When C4 F6 in R-3m, No. 166 is calculated with HSE06+D3 (remark: without LO-TO splitting), the highest Γ-point phonon frequency is 2443 cm^-1.
We ran PBEsol on Y3AgPd2Si2Ge in Amm2 (+3% uniaxial strain along [100], other dimensions held) and found that its electronic DOS in a window of about ±0.2 eV centered on the Fermi energy is 0.581 states/eV per atom, its E_strain is 8.553 meV/atom and its uniaxial stress (tension positive) is 4.801 GPa.
We ran SCAN on In2 Mn1 in P4/mmm, No. 123 (remark: doubtful: it includes the strain energy of another functional's geometry) and found that its enthalpy of formation is -0.03 eV per atom.
We ran PET-OMat-S (machine-learned potential) on TiCu4 in I4/m (+4.5% biaxial strain in the (001) plane, other dimensions held) and found that its E_strain is 39.99 meV/atom and its mean biaxial stress (tension positive) is 10.13 GPa.
We ran r2SCAN on MgVF6 in R-3 and found that its cell volume per atom is 12.3 Å^3/atom.
We ran rSCAN on AlN in Fm-3m (-2% uniaxial strain along [110]) and found that its harmonic average of the effective mass of holes over crystal directions is 0.580 m_e, its E_strain is 6.401 meV/atom and its uniaxial stress (tension positive) is -12.60 GPa.
We ran HSE06 on Cu5 Rh1 in R32, No. 155 and found that its electronic DOS in a window of about ±0.2 eV centered on the Fermi energy is 0.302 states/eV per atom.
When Ti2MoRuN4 in P-6m2 is calculated with r2SCAN, the length of lattice vector a is 2.884 Å, the c-axis length is 10.98 Å, the crystallographic density D_x is 7.322 g cm⁻³ and the mean distance to the closest neighbouring atom is 2.090 Å.
When Cu8 Li1 in I4/mmm, No. 139 is calculated with PBEsol (remark: without LO-TO splitting), the highest Γ-point phonon frequency is 436 cm^-1.
When Cd4 La3 Lu1 Pd8 in R-3m, No. 166 is calculated with PBEsol+SOC, the electronic DOS in a window of about ±0.4 eV centered on the Fermi energy is 0.488 states/eV per atom.
When In3 O2 Pb7 in Cmmm, No. 65 is calculated with MACE-MPA-0 (machine-learned potential) (remark: without LO-TO splitting), the highest Γ-point phonon frequency is 313 cm^-1.
We ran MACE-MPA-0+D3(BJ) (machine-learned potential) on Pt1 S4 Zr1 in P-1, No. 2 and found that its cell volume per atom is 20.3 Å^3/atom.
When rhombohedral Lu6MoO12 is calculated with HSE06, the cell volume per atom is 12.9 Å^3/atom.
We ran PBEsol on Ga2 Ge1 Mg1 O6 in R3, No. 146 (on the lattice of MgGa2SnO6) and found that its conduction-band effective mass is 0.23 m_e.
When N3 Nb1 Ta2 in P-6, No. 174 (+1.5% biaxial strain in the (0001) plane) is calculated with PBEsol, the computed bandgap is 0.00 eV.
When Hf3SnS5Se3 in P3m1 is calculated with r2SCAN+D3(BJ), the harmonic average of the effective mass of holes over crystal directions is 0.586 m_e.
We ran HSE06 on strontium iron niobate (Sr2FeNbO6) in C2/m, No. 12 (remark: not the ground state) and found that its largest local spin magnetic moment μ_spin is 4.189 μB.
When Al6 Ir1 Ni4 Pt1 in I4mm, No. 107 is calculated with r2SCAN, the enthalpy of formation is -0.78 eV per atom.
When Nb1 Si1 V2 in Ama2, No. 40 is calculated with optB86b-vdW, the electronic DOS in a window of about ±0.2 eV centered on the Fermi energy is 1.349 states/eV per atom.
We ran r2SCAN on Ag3 Nb1 Se2 Te2 in Fmm2, No. 42 and found that its cell volume per atom is 26.8 Å^3/atom.
Experimentally, KScS2 (R-3m) has a volume of 22.76 Å³/atom (292 K, diffraction). When KScS2 in C2 is calculated with r2SCAN, the cell volume per atom is 35.4 Å^3/atom.
We ran HSE06 on O7 Ti2 V2 in Fd-3m, No. 227 and found that its magnetic moment is 0.36 μB per atom.
We ran HSE06+D3(BJ) on C6H16Cu2N2O12 in P-1 and found that its computed bandgap is 0.74 eV.
When As2 Ni1 Sr1 Ti1 in I-4m2, No. 119 is calculated with PBEsol, the electronic DOS in a window of about ±0.2 eV centered on the Fermi energy is 0.231 states/eV per atom.